Simulation summary

monoclinic Pb3Ta2Nb2O13 (space group Cm, no. 8) by a learned potential, harmonic, on a structure that the potential relaxed and DFT didn't => frequency of the softest zone-centre optic mode with a machine-learning interatomic potential (negative when imaginary) -95 cm⁻¹, ML-potential frequency of the top Gamma-point phonon excluding the LO shift 900 cm⁻¹, minimum phonon frequency over cell-doubling q-points with a machine-learned interatomic potential (negative values denote imaginary frequencies) -92 cm⁻¹, MLIP minimum phonon frequency ω_min (negative if imaginary, otherwise 0) -95 cm⁻¹, highest phonon frequency from a machine-learned interatomic potential 916 cm⁻¹
orthorhombic RbPbBiF6 (space group Imm2, no. 44) by PET-MAD, harmonic (on a structure that the potential relaxed and DFT didn't) => frequency of the softest zone-centre optic mode with a machine-learning interatomic potential (negative when imaginary) 10 cm⁻¹, ML-potential frequency of the top Gamma-point phonon excluding the LO shift 388 cm⁻¹, minimum phonon frequency over cell-doubling q-points with a machine-learned interatomic potential (negative values denote imaginary frequencies) -10 cm⁻¹, MLIP minimum phonon frequency ω_min (negative if imaginary, otherwise 0) -10 cm⁻¹, highest phonon frequency from a machine-learned interatomic potential 419 cm⁻¹
orthorhombic Li2NH (space group Cmcm, no. 63) by PET-MAD, harmonic (on a structure that the potential relaxed and DFT didn't) => frequency of the softest zone-centre optic mode with a machine-learning interatomic potential (negative when imaginary) 180 cm⁻¹, ML-potential frequency of the top Gamma-point phonon excluding the LO shift 3323 cm⁻¹, minimum phonon frequency over cell-doubling q-points with a machine-learned interatomic potential (negative values denote imaginary frequencies) 118 cm⁻¹, MLIP minimum phonon frequency ω_min (negative if imaginary, otherwise 0) 0 cm⁻¹, highest phonon frequency from a machine-learned interatomic potential 3345 cm⁻¹, average vibrational frequency calculated with a machine-learned force field 708 cm⁻¹; vs experiment: Li2NH (low-temperature ordered anti-fluorite superstructure, Fd-3m): highest zone-centre phonon 3180 cm⁻¹ (powder, Raman microscopy)
RbBaBiF6 (space group Imm2) by PET-MAD, harmonic (on a structure that the potential relaxed and DFT didn't) => frequency of the softest zone-centre optic mode with a machine-learning interatomic potential (negative when imaginary) -69 cm⁻¹, ML-potential frequency of the top Gamma-point phonon excluding the LO shift 395 cm⁻¹, minimum phonon frequency over cell-doubling q-points with a machine-learned interatomic potential (negative values denote imaginary frequencies) -66 cm⁻¹, MLIP minimum phonon frequency ω_min (negative if imaginary, otherwise 0) -69 cm⁻¹, highest phonon frequency from a machine-learned interatomic potential 417 cm⁻¹
RbKNb2N4 (space group Pbca) by a learned potential, harmonic, on a structure that the potential relaxed and DFT didn't => frequency of the softest zone-centre optic mode with a machine-learning interatomic potential (negative when imaginary) 43 cm⁻¹, ML-potential frequency of the top Gamma-point phonon excluding the LO shift 996 cm⁻¹, minimum phonon frequency over cell-doubling q-points with a machine-learned interatomic potential (negative values denote imaginary frequencies) 28 cm⁻¹, MLIP minimum phonon frequency ω_min (negative if imaginary, otherwise 0) 0 cm⁻¹, average vibrational frequency calculated with a machine-learned force field 323 cm⁻¹, upper-to-lower edge frequency ratio of the lowest phonon band gap (machine-learning potential, 1 if no gap) 1.14
tetragonal Cs3MgH5 (space group P4/mmm, no. 123) by PET-MAD, harmonic (on a structure that the potential relaxed and DFT didn't) => frequency of the softest zone-centre optic mode with a machine-learning interatomic potential (negative when imaginary) 30 cm⁻¹, ML-potential frequency of the top Gamma-point phonon excluding the LO shift 1068 cm⁻¹, minimum phonon frequency over cell-doubling q-points with a machine-learned interatomic potential (negative values denote imaginary frequencies) 19 cm⁻¹, MLIP minimum phonon frequency ω_min (negative if imaginary, otherwise 0) 0 cm⁻¹, highest phonon frequency from a machine-learned interatomic potential 1115 cm⁻¹, average vibrational frequency calculated with a machine-learned force field 441 cm⁻¹
rhombohedral InAlO3 (space group R3m, no. 160) by a learned potential, harmonic, on a structure that the potential relaxed and DFT didn't => frequency of the softest zone-centre optic mode with a machine-learning interatomic potential (negative when imaginary) 191 cm⁻¹, ML-potential frequency of the top Gamma-point phonon excluding the LO shift 686 cm⁻¹, minimum phonon frequency over cell-doubling q-points with a machine-learned interatomic potential (negative values denote imaginary frequencies) 94 cm⁻¹, MLIP minimum phonon frequency ω_min (negative if imaginary, otherwise 0) 0 cm⁻¹, highest phonon frequency from a machine-learned interatomic potential 789 cm⁻¹, average vibrational frequency calculated with a machine-learned force field 420 cm⁻¹
Cu3RhCl6 (space group R3) by PET-MAD, harmonic, on a structure that the potential relaxed and DFT didn't => frequency of the softest zone-centre optic mode with a machine-learning interatomic potential (negative when imaginary) 38 cm⁻¹, ML-potential frequency of the top Gamma-point phonon excluding the LO shift 381 cm⁻¹, minimum phonon frequency over cell-doubling q-points with a machine-learned interatomic potential (negative values denote imaginary frequencies) 26 cm⁻¹, MLIP minimum phonon frequency ω_min (negative if imaginary, otherwise 0) 0 cm⁻¹, highest phonon frequency from a machine-learned interatomic potential 383 cm⁻¹, average vibrational frequency calculated with a machine-learned force field 176 cm⁻¹